Volume: theory against experiment

### K4MgW3O12 (P-1)
| source | value | notes |
|---|---|---|
| r²SCAN | 17.6 Å³/atom | calculated |
| expt. | 17.53 Å³/atom | 293 K, diffraction |

### MnHg (P4/mmm)
| source | value | notes |
|---|---|---|
| r²SCAN | 18.26 Å³/atom | calculated |
| expt. | 17.91 Å³/atom | diffraction |

### C13H12N2O2 (P-1)
| source | value | notes |
|---|---|---|
| r2SCAN+D3(BJ) | 9.211 Å³/atom | calculated |
| PET-OMat-S+D3(BJ) (machine-learned potential) | 9.522 Å³/atom | calculated |
| r2SCAN+D4 | 9.335 Å³/atom | calculated |
| r2SCAN+rVV10 | 9.09 Å³/atom | calculated |
| rVV10 | 9.115 Å³/atom | calculated |
| HSE06+D3 | 9.45 Å³/atom | calculated |
| expt. | 10.06 Å³/atom | 298 K, diffraction |

### Sc(OH)Br2·5H2O (P-1)
| source | value | notes |
|---|---|---|
| r2SCAN+rVV10 | 11.25 Å³/atom | calculated |
| expt. | 11.71 Å³/atom | 293 K, diffraction |

### wurtz-kesterite Li2ZnGeSe4
| source | value | notes |
|---|---|---|
| HSEsol | 22.85 Å³/atom | calculated |
| PBEsol | 23.03 Å³/atom | calculated |
| PET-MAD-S 1.6 (machine-learned potential) | 23.51 Å³/atom | calculated |
| optB88-vdW | 23.9 Å³/atom | calculated |
| r²SCAN | 23.45 Å³/atom | calculated |
| r2SCAN+rVV10 | 23.05 Å³/atom | calculated |
| expt. | 23.15 Å³/atom | 296 K, diffraction |

### C11H8FN3O (Pc)
| source | value | notes |
|---|---|---|
| r2SCAN+rVV10 | 9.42 Å³/atom | calculated |
| expt. | 9.96 Å³/atom | 173 K, diffraction |

### Cu2In2O5 (Pna21)
| source | value | notes |
|---|---|---|
| HSE06 | 11.9 Å³/atom | calculated |
| r²SCAN | 11.91 Å³/atom | calculated |
| r2SCAN+U+rVV10 | 11.78 Å³/atom | calculated |
| r2SCAN+U | 11.91 Å³/atom | calculated |
| expt. | 11.85 Å³/atom | diffraction |

### Na2Er2B2TeO10 (P21/c)
| source | value | notes |
|---|---|---|
| r²SCAN | 11.81 Å³/atom | calculated |
| expt. | 11.94 Å³/atom | 293 K, diffraction |

### chalcopyrite CuGaS2 (I-42d)
| source | value | notes |
|---|---|---|
| B3LYP | 19.84 Å³/atom | calculated |
| PBE0-1/3 | 18.86 Å³/atom | calculated |
| HSE12s | 19.02 Å³/atom | calculated |
| HSE06+D3 | 18.19 Å³/atom | calculated |
| r²SCAN | 18.59 Å³/atom | calculated |
| LDA | 17.87 Å³/atom | calculated |
| PBE | 19.19 Å³/atom | calculated |
| PBEsol | 18.29 Å³/atom | calculated |
| expt. | 18.72 Å³/atom | diffraction |

### Ho2Pd2Pb (P4/mbm)
| source | value | notes |
|---|---|---|
| r²SCAN | 21.9 Å³/atom | calculated |
| expt. | 21.76 Å³/atom | diffraction |

### K4Ni(N3)6·2H2O (P-1)
| source | value | notes |
|---|---|---|
| r²SCAN | 13.46 Å³/atom | calculated |
| expt. | 13.71 Å³/atom | diffraction |

### SrFe(PO4)F2 (P21/c)
| source | value | notes |
|---|---|---|
| r2SCAN+U | 12.16 Å³/atom | calculated |
| expt. | 12.12 Å³/atom | diffraction |

### alpha-Hg (R-3m)
| source | value | notes |
|---|---|---|
| r²SCAN | 26.86 Å³/atom | calculated |
| HSE03 | 27.85 Å³/atom | calculated |
| r2SCAN+rVV10 | 24.91 Å³/atom | calculated |
| vdW-DF-cx | 24.24 Å³/atom | calculated |
| SevenNet-l3i5 (machine-learned potential) | 32.12 Å³/atom | calculated |
| PBEsol | 23.66 Å³/atom | calculated |
| LDA | 24.21 Å³/atom | calculated |
| HSE06 | 27.71 Å³/atom | calculated |
| expt. | 23.35 Å³/atom | diffraction |

### Na3H5Se4O16 (P-1)
| source | value | notes |
|---|---|---|
| r²SCAN | 12.49 Å³/atom | calculated |
| expt. | 12.28 Å³/atom | diffraction |

### C1b MnRhSb
| source | value | notes |
|---|---|---|
| PBE | 18.92 Å³/atom | calculated |
| SevenNet-l3i5 (machine-learned potential) | 19.03 Å³/atom | calculated |
| LAK | 19.97 Å³/atom | calculated |
| HSE06 | 19.16 Å³/atom | calculated |
| PBEsol | 18.05 Å³/atom | calculated |
| r²SCAN | 18.92 Å³/atom | calculated |
| SevenNet-0 (machine-learned potential) | 18.97 Å³/atom | calculated |
| BEEF-vdW | 19.34 Å³/atom | calculated |
| expt. | 19.34 Å³/atom | diffraction |

### CsSi(P2O7)F (P21)
| source | value | notes |
|---|---|---|
| r²SCAN | 14.59 Å³/atom | calculated |
| expt. | 14.29 Å³/atom | 200 K, diffraction |